r2SCAN gives hexagonal Ca₂LaCu₆ (P6/mmm) a mean atomic volume of 19.9 Å3/atom.

r2SCAN predicts that trigonal ScMgAu₂Zn₂ (P3̄m1) has a mean atomic volume of 17.5 Å3/atom.

r²SCAN+rVV10 predicts that triclinic Cs₂Li₂SiTe₄ (P1̄) has a mean atomic volume of 35.9 Å3/atom.

r2SCAN predicts that KLiBe2As2 (P-3m1) has a mean atomic volume of 18.9 Å3/atom.

r²SCAN+rVV10 predicts that C12H9CdCl2N3 (P-1) has a mean atomic volume of 10.8 Å3/atom.

r2SCAN gives hexagonal Mg₂PdSi (P6₃/mmc) a mean atomic volume of 17.1 Å3/atom.

r²SCAN+U+rVV10 gives orthorhombic Rb₂CuBr₂Cl₂ (Cmce) a mean atomic volume of 29.5 Å3/atom. In experiments on it, the volume is 30.52 Å³/atom (diffraction).

r2SCAN gives orthorhombic TbRhZn (Pnma) a mean atomic volume of 18.6 Å3/atom.

r²SCAN+rVV10 gives triclinic C₂₀H₁₂Cd₃N₂O₁₂ (P1̄) a mean atomic volume of 9.7 Å3/atom.

r2SCAN predicts that Sc2Zr3Ru2 (C2/m) has a mean atomic volume of 20.8 Å3/atom.

r2SCAN gives trigonal YZnAlGe₂ (P3m1) a mean atomic volume of 20.4 Å3/atom.

r²SCAN+rVV10 predicts that monoclinic (NH₄)₂PaF₇ (P2₁/c) has a mean atomic volume of 9.0 Å3/atom. Measurements on (NH4)2PaF7 (P21/c) find a volume of 9.22 Å³/atom (100 K, diffraction).

r²SCAN+rVV10 gives hexagonal Cu₃BrCl₃ (P6₃/m) a mean atomic volume of 24.2 Å3/atom.

r2SCAN predicts that Cs3LaNb2O8 (P-3m1) has a mean atomic volume of 21.6 Å3/atom.

r2SCAN gives WCo3 (Pm-3m) a mean atomic volume of 11.3 Å3/atom. As measured, WCo3 (P63/mmc) has a volume of 11.69 Å³/atom (diffraction).

r2SCAN gives tetragonal Pd₅AgBi₂ (I4/mmm) a mean atomic volume of 18.1 Å3/atom.

r2SCAN gives monoclinic Mg₂Cu₂Si (C2/c) a mean atomic volume of 15.3 Å3/atom.

r²SCAN+rVV10 gives monoclinic HoY₂Ag₃S₆ (C2/m) a mean atomic volume of 21.0 Å3/atom.

r2SCAN predicts that orthorhombic Ir₆Be₅Si (Immm) has a mean atomic volume of 11.1 Å3/atom.

r2SCAN gives monoclinic Ca₃Au₂Sn₂ (C2/m) a mean atomic volume of 27.0 Å3/atom.

r2SCAN gives tetragonal LaMn₂Si₂C (P4/mmm) a mean atomic volume of 15.1 Å3/atom.

r2SCAN predicts that orthorhombic Pa₂S₃ (Pnma) has a mean atomic volume of 21.6 Å3/atom.

r2SCAN gives Mg2Pd3Ag (P4/mmm) a mean atomic volume of 15.7 Å3/atom.

r²SCAN+rVV10 gives triclinic BiZrCl₂ (P1̄) a mean atomic volume of 26.8 Å3/atom.

r2SCAN predicts that rhombohedral Cu₃(PO₄)F₃ (R3) has a mean atomic volume of 14.3 Å3/atom.

r2SCAN predicts that Zr4PtAu (P4/mcc) has a mean atomic volume of 20.8 Å3/atom.

r²SCAN+rVV10 predicts that rhombohedral K₃Y₃US₈ (R3̄m) has a mean atomic volume of 27.3 Å3/atom.

r2SCAN gives tetragonal La₂Pd₃Ga₄Si (P4̄m2) a mean atomic volume of 19.5 Å3/atom.

r²SCAN+rVV10 predicts that tetragonal Tl₂MgGeSe₄ (I4̄2m) has a mean atomic volume of 26.5 Å3/atom.

r2SCAN predicts that Pd3Ag (I4/mmm) has a mean atomic volume of 15.5 Å3/atom.

r2SCAN predicts that tetragonal MgIn₁₂Bi₃ (P4/mmm) has a mean atomic volume of 27.4 Å3/atom.

r2SCAN gives hexagonal Ni₆Zn₂Ge (P6̄2m) a mean atomic volume of 11.4 Å3/atom.